When unstrained Sc2Si2O7 (C2/m) is measured, the volume is 11.47 Å³/atom (diffraction). According to rigid-ion Morse (force field), thortveitite-type scandium disilicate (biaxial ε_∥ = +2%, (001) plane) has a mean atomic volume of 11.9 Å3/atom.
Measurements on CoSe (P63/mmc) at ambient pressure find a volume of 15.12 Å³/atom (diffraction). According to optB88-vdW, cobalt(II) selenide in P63/mmc (at 8 GPa) has a mean atomic volume of 13.9 Å3/atom.